Computed values

When lead selenide (Pm-3m, #221) is calculated with GFN1-xTB (tight binding), the Debye temperature from elastic constants is 242.0 K. In the lab, PbSe (rock-salt, Fm-3m) shows a Debye temperature of 141 K.

We ran AM05 on NiNbO4 (P2/c, #13) and found that its net magnetization is 0.17 μB/atom.

We ran DFT-PBEsol on spinel magnesium orthogermanate and found that its cell volume per atom is 10.1 Å^3/atom. Measurements on it find a volume of 10.01 Å³/atom (diffraction).

When ordered Hg0.75Zn0.25 (Pm-3m, #221) is calculated with DFT-PBEsol, the cell parameter a is 4.378 Å, the theoretical density is 13.20 g/cm^3, the mean nearest-neighbour distance is 3.096 Å and the shortest interatomic distance involving Hg is 3.096 Å.

We ran PET-OMAD-S (machine-learned potential) on ordered Sn0.5Si4.5C (P3, #143) (-2% biaxial strain in the (0001) plane) and found that its strain energy is 11.33 meV atom⁻¹ and its average in-plane stress (σ_xx + σ_yy)/2 (tensile > 0) is -5.441 GPa.

We ran Tersoff (force field) on CSi3 (P-4m2) (at 6 GPa) and found that its min. optical phonon freq. at Γ (imag. as negative) is 331.2 cm⁻¹.

We ran DFT-PBE on a sheet of TaWSe4 and found that its WF is 5.29 eV.

When a 2D form of GeSb2S4 is calculated with DFT-HSE06 (remark: doubtful), the IP is 6.09 eV.

When RuPdSi2 (Pmn21, #31) is calculated with DFT-PBE, the cell volume per atom is 14.2 Å^3/atom.

When diamond cubic silicon is calculated with DFT (LDA), the computed energy gap is 0.48 eV. Measurements on Si (Fd-3m) find a band gap of 1.12 eV (cubic, 298 K).

When ScPb2PS6 (Fm-3m, #225) is calculated with PET-MAD-S 1.6 (machine-learned potential), the cell volume per atom is 21.2 Å^3/atom.

We ran PET-OMAD-S (machine-learned potential) on CuAl4 (Ccce, #68) and found that its cell volume per atom is 16.6 Å^3/atom.

When GeBi4Te7 (P-3m1, #164) is calculated with HSE06@PBE, the computed energy gap is 0.66 eV. Experimentally, it has a band gap of 0.22 eV (0 K, intrinsic conductivity against temperature).

When antifluorite potassium selenide (Fm-3m, #225) is calculated with DFT-PBEsol (remark: doubtful), the harmonic average of the effective mass of holes over crystal directions is 2.850 m_e.

We ran DFT-r2SCAN on D019 V3Sn (P63/mmc) (at 8 GPa) and found that its cell parameter a is 5.525 Å, its unit cell dimension c is 4.445 Å, its theoretical density is 7.675 g/cm^3, its mean nearest-neighbour distance is 2.578 Å, its shortest Sn nearest-neighbour distance is 2.766 Å and its maximum first-shell bond length around tin is 2.821 Å. Measurements on V3Sn (P63/mmc) at ambient pressure find a = 5.694, c = 4.555 Å (diffraction).

When ordered Cd0.5Zn0.5O (P4/mmm, #123) is calculated with r2SCAN+rVV10, the mean density of states in a window of roughly ±0.2 eV centred on E_F is 0.069 states/eV per atom.

We ran GLLB-SC on InGaO3 (Cm) (+3% uniaxial strain along [010]) and found that its harmonic average of the effective mass of holes over crystal directions is 1.824 m_e.

We ran DFT-PBE on a 2D form of SnTiS2Se2 and found that its mean density of states in a window of roughly ±0.2 eV centred on E_F is 0.210 states/eV per atom.

We ran PET-OMat-S+D3(BJ) (machine-learned potential) on mercury sulfide (P63mc, #186) and found that its cell volume per atom is 26.0 Å^3/atom. As measured, HgS (F-43m) has a volume of 25.05 Å³/atom (diffraction).

When La2NiSiS6 (P4/mmm, #123) (at 5 GPa) is calculated with DFT-r2SCAN, the mean density of states in a window of roughly ±0.2 eV centred on E_F is 0.232 states/eV per atom.

We ran DFT (LDA) on PbSiC2 (P-4m2, #115) (on the lattice of SnSiC2) and found that its computed min. direct gap is 2.408 eV.

When Ir5Sn7 (I4mm) (-1.5% uniaxial strain along [001]) is calculated with MACE-MPA-0 (machine-learned potential), the strain energy is 2.128 meV atom⁻¹ and the σ_uniaxial (tensile > 0) is -2.220 GPa.

We ran PET-OMAD-S (machine-learned potential) on ZrNbCN (P4mm, #99) (+3% biaxial strain in the (001) plane) and found that its cell volume per atom is 12.0 Å^3/atom.

When B2 W0.5Mo0.5 (-1.5% uniaxial strain along [111]) is calculated with PET-OMAD-S (machine-learned potential), the min. optical phonon freq. at Γ (imag. as negative) is 179.9 cm⁻¹.

When rock-salt barium selenide (Fm-3m, #225) is calculated with DFT-r2SCAN (remark: without LO-TO splitting), the maximum zone-center phonon frequency (no LO-TO splitting) is 108 cm⁻¹. Experiment gives it a highest zone-centre phonon of 100 cm⁻¹ (infrared reflection TO mode).

When Sn2GeSeTe2 (P-3m1, #164) (+1.6% biaxial strain in the (0001) plane) is calculated with DFT-PBEsol (remark: doubtful), the strain energy is 2.257 meV atom⁻¹.

When a 2D form of As4Se4BrClI2 (+1.5% uniaxial strain along a shortest lattice vector) is calculated with HSEsol, the computed min. direct gap is 2.011 eV.

When Ba2HfZrO6 (Fm-3m, #225) (+0.5% biaxial strain in the (001) plane) is calculated with DFT-PBEsol, the theoretical density is 7.264 g/cm^3, the mean nearest-neighbour distance is 2.256 Å, the shortest Zr nearest-neighbour distance is 2.091 Å, the maximum first-shell bond length around zirconium is 2.108 Å and the strain along the (001) plane normal is -0.249 %.

When α-cristobalite germanium dioxide (P41212, #92) (+2.4% biaxial strain in the (001) plane) is calculated with PBE+D3(BJ), the cell volume per atom is 15.1 Å^3/atom. Experimentally, unstrained GeO2 (P42/mnm) has a volume of 9.20 Å³/atom (diffraction).

We ran DFT-PBEsol on Ba2ZrSnO6 (P4/mmm, #123) (+1% biaxial strain in the (001) plane) (remark: without LO-TO splitting) and found that its maximum zone-center phonon frequency (no LO-TO splitting) is 719 cm⁻¹.

We ran rigid-ion Morse (force field) on tetragonal CaTiO3 (I4/mcm) (+1.2% biaxial strain in the (001) plane) and found that its cell volume per atom is 11.4 Å^3/atom. Experiment gives unstrained CaTiO3 (I4/mcm) a volume of 11.76 Å³/atom (298 K, diffraction).

We ran DFT-PBE on a sheet of Nb3SnSe2S6 (+3% biaxial strain in its plane) (remark: doubtful) and found that its mean density of states in a window of roughly ±0.2 eV centred on E_F is 0.374 states/eV per atom.